First-principles data

ordered Sn<sub>0.75</sub>Si<sub>0.25</sub>O<sub>2</sub> [P2/m] by CHGNet 0.3.0 (machine-learned potential) => volume 11.4 Å³ per atom
AlPO<sub>4</sub> [I-4] by MACE-MPA-0 (machine-learned potential) => volume 16.4 Å³ per atom [experiment: AlPO4 (P3121): volume 12.86 Å³/atom (diffraction)]
LiAgFe<sub>2</sub>O<sub>4</sub> [Imma] by PBE+U => volume 10.9 Å³ per atom
Mg<sub>3</sub>Sc [P6<sub>3</sub>/mmc] by DFT-PBE => volume 25.8 Å³ per atom